Simulation summary

Y2ZnAuAl4 (Pm) by DFT (r2SCAN) => average volume per atom 19.2 Å³ per atom
TiPtS₄ (I4₁md, tetragonal) by SevenNet-0 (machine-learned potential) => average volume per atom 18.9 Å³ per atom
Sc₆Cu₅Zn (Cmmm, orthorhombic) by DFT (r2SCAN) => average volume per atom 17.2 Å³ per atom
VInF3 (C2/m) by DFT (r2SCAN) => average volume per atom 18.1 Å³ per atom
Zn₂HfSnO₆ (P2₁/c, monoclinic) by MACE-MPA-0 (machine-learned potential) => average volume per atom 11.5 Å³ per atom
Nb₂WMo (F-43m, cubic) by DFT (PBEsol) => average volume per atom 16.3 Å³ per atom
SrCaSCl₂ (P2/m, monoclinic) by DFT (LDA) => average volume per atom 25.6 Å³ per atom
KRbCa₂As₂ (P4mm, tetragonal) by PET-OMAD-S (machine-learned potential) => average volume per atom 33.3 Å³ per atom
Fe₂Pt₂Ni₃ (C2/m, monoclinic) by MACE-MPA-0 (machine-learned potential) => average volume per atom 12.9 Å³ per atom
Hf₂Fe₂IrRhIn₂ (P-4m2, tetragonal) by PET-OMat-S (machine-learned potential) => average volume per atom 16.2 Å³ per atom
Pt₄Ag₅ (I4/mmm, tetragonal) by SevenNet-l3i5 (machine-learned potential) => average volume per atom 16.8 Å³ per atom
Sc8AlInBi2N4 (Imm2) by DFT (PBEsol) => average volume per atom 16.8 Å³ per atom
Co₅Pt₃Ge₄ (Pm, monoclinic) by PET-OMat-S (machine-learned potential) => average volume per atom 13.3 Å³ per atom
Au₄Cu₂Zn₃ (C2/m, monoclinic) by hybrid DFT (HSE06) => average volume per atom 15.3 Å³ per atom
Li₂WPd₉ (P4/mmm, tetragonal) by hybrid DFT (HSE06) => average volume per atom 14.6 Å³ per atom
YGa₂ScN₄ (Pmm2, orthorhombic) by DFT (r2SCAN) => average volume per atom 13.8 Å³ per atom
Ag₂V₃S₆Te (P-62m, hexagonal) by SevenNet-0 (machine-learned potential) => average volume per atom 17.8 Å³ per atom; vs experimental value: volume = 17.74 Å³/atom (293 K, diffraction)
La₃YLu₄O₁₂ (Pm, monoclinic) by DFT (PBEsol) => average volume per atom 14.1 Å³ per atom
Na10LiCuAs4 (P2/m) by DFT (PBEsol) => average volume per atom 22.9 Å³ per atom
Pd3Au2Al (Cmmm) by DFT (PBEsol) => average volume per atom 15.2 Å³ per atom
La2SnPbO2 (P4mm) by DFT (PBEsol) => average volume per atom 23.1 Å³ per atom
InGa₄P₅ (R3m, rhombohedral) by hybrid DFT (HSE06) => average volume per atom 21.4 Å³ per atom
MgZnSn₂Te₄ (Fmm2, orthorhombic) by DFT (PBEsol) => average volume per atom 37.0 Å³ per atom
FrRuF₆ (R-3m, rhombohedral) by DFT (r2SCAN) => average volume per atom 19.4 Å³ per atom
VCo₂Si₃ (R3m, rhombohedral) by DFT (r2SCAN) => average volume per atom 12.9 Å³ per atom
In₂GaAlAs₄ (Amm2, orthorhombic) by DFT (r2SCAN) => average volume per atom 25.5 Å³ per atom
LiSr₄Bi₃O₁₂ (Im-3m, cubic) by MACE-MPA-0+D3(BJ) (machine-learned potential) => average volume per atom 14.7 Å³ per atom
Ca₆SiGeN₆ (R3, rhombohedral) by DFT (PBEsol) => average volume per atom 15.5 Å³ per atom
NbV₂W₉ (Immm, orthorhombic) by DFT (r2SCAN) => average volume per atom 15.6 Å³ per atom
MnIrCoPb (Imm2, orthorhombic) by DFT (r2SCAN) => average volume per atom 15.5 Å³ per atom
Ag₈In₃ (C2/m, monoclinic) by DFT (r2SCAN) => average volume per atom 18.5 Å³ per atom
Cs2Cd2OSe2 (C2/m) by DFT (PBEsol) => average volume per atom 28.5 Å³ per atom